Calculated properties

Crystal & Symmetry & System & Method & Remark & Result & expt. \\
\hline
Sc$_{3}$AlIn$_{2}$N$_{6}$ & C2/m, monoclinic & - & vdW-DF2 & - & calculated band gap 1.2 eV & - \\
half-Heusler lithium zinc nitride & - & N$_{\mathrm{i}}$[0] center, pure-element reservoirs, 48-atom supercell & revTPSS & doubtful: it includes the strain energy of another functional's geometry & formation energy 3.1 eV & - \\
ZrTiSi$_{2}$ & Pmc2$_{1}$, orthorhombic & Hf$_{\mathrm{Zr}}$ center, x_Hf = 25% & rSCAN & - & density of states within about 0.4 eV of the Fermi level 0.341 states/eV per atom & - \\
PtNiAl2 & Pmmm & - & DFT (PBEsol) & - & density of states within about 0.2 eV of the Fermi level 0.376 states/eV per atom; mean Fermi velocity 7.490 10⁵ m/s & - \\
InPS$_{4}$ & I$\bar{4}$, tetragonal & v$_{\mathrm{S}}$[0] center, calculated in a cell of 30 atoms & DFT-LDA & - & largest shift of a host atom 0.660 Å & - \\
fluorite-type cobalt disilicide & Fm$\bar{3}$m, cubic & Al$_{\mathrm{Co}}$ center, 1 in every 8 substituted & WC & - & density of states within about 0.4 eV of the Fermi level 0.259 states/eV per atom & - \\
(11$\bar{2}$0) ScAlN$_{2}$ surface & R$\bar{3}$m, rhombohedral & 6.1 Å thin film & DFT (PBEsol) & - & surface energy 2.7 J/m2 & - \\
Hf4CN3 & C2/m & Zr substituting for Hf (next to 1 C and 5 N), 25% Zr & SCAN & - & density of states within about 0.4 eV of the Fermi level 0.262 states/eV per atom & - \\
InGa$_{2}$SbAs$_{2}$ & P3m1, trigonal & v$_{\mathrm{Sb}}$[0] center, pure-element reservoirs, 24-atom supercell & MACE-MPA-0 (machine-learned potential) & - & formation energy 2.2 eV & - \\
gallium telluride (GaTe) & R3m, rhombohedral & 2D sheet, 1L nanosheet & HSE06@PBE & - & calculated band gap 2.1 eV & GaTe (C2/m): band gap = 1.67 eV (nanostructure, 4 layers, room-temperature photoluminescence peak) \\
GeSi$_{3}$O$_{8}$ & P2/m, monoclinic & - & DFT (PBE) & - & lattice constant a 4.295 Å; lattice constant b 2.745 Å; lattice constant c 8.616 Å & - \\
TiPtSe4 & P-3m1 & - & LDA (VWN) & - & density of states within about 0.4 eV of the Fermi level 0.320 states/eV per atom & - \\